We ran PET-MAD-S 1.6 (machine-learned potential) on ordered Ga0.5Al0.5N (P4/mmm, No. 123) ((100) biaxial strain, ε = +1%) and found that its V/N is 9.0 Å³ per atom.

We ran GGA-PBEsol on chalcopyrite copper aluminum diselenide and found that its V/N is 21.3 Å³ per atom. In experiments on it, the volume is 21.54 Å³/atom (diffraction).

When CsAlC2S3O3 (P1) is calculated with HSE06, the V/N is 18.8 Å³ per atom.

We ran r2SCAN-L on NbIrCuAl (F-43m) and found that its V/N is 14.7 Å³ per atom.

We ran GGA-PBEsol on ordered Sr0.5Ca0.5Cu2Si2 (Cmmm, No. 65) and found that its V/N is 16.3 Å³ per atom.

We ran r²SCAN on AlBGaInP4 (Pm, No. 6) and found that its V/N is 19.1 Å³ per atom.

We ran r²SCAN on Ba2Br3H3O3Sr (R3, No. 146) (uniaxial strain ε = +2% along [11-20]) and found that its V/N is 21.3 Å³ per atom.

We ran LDA on ordered Sn0.25Ge0.75Se0.25Te0.75 (Pm, No. 6) and found that its V/N is 25.7 Å³ per atom.

We ran LDA on CaIn2SnO6 (R3) and found that its V/N is 12.8 Å³ per atom.

We ran LDA on Al2BP3 (P3m1, No. 156) and found that its V/N is 17.1 Å³ per atom.

We ran LDA on Ge2PbSi5 (P3m1, No. 156) and found that its V/N is 21.8 Å³ per atom.

When ordered Hf0.5Ti1.5MoPt (I4mm, No. 107) ((110) biaxial strain, ε = -1.2%) is calculated with PET-OMat-S (machine-learned potential), the V/N is 16.2 Å³ per atom.

We ran mBEEF on NaCuC2 (P4/mmm) (-1% uniaxial strain along [100]) and found that its V/N is 17.2 Å³ per atom.

When zinc aluminum telluride (P-42m, No. 111) is calculated with LAK, the V/N is 32.3 Å³ per atom.

When anti-NiAs-type niobium nitride ((11-20) biaxial strain, ε = -0.5%) is calculated with SCAN, the V/N is 10.5 Å³ per atom. Measurements on unstrained NbN (P63/mmc) find a volume of 10.55 Å³/atom (diffraction).

We ran r²SCAN on RuTi5 (P4/mmm, No. 123) and found that its V/N is 16.3 Å³ per atom.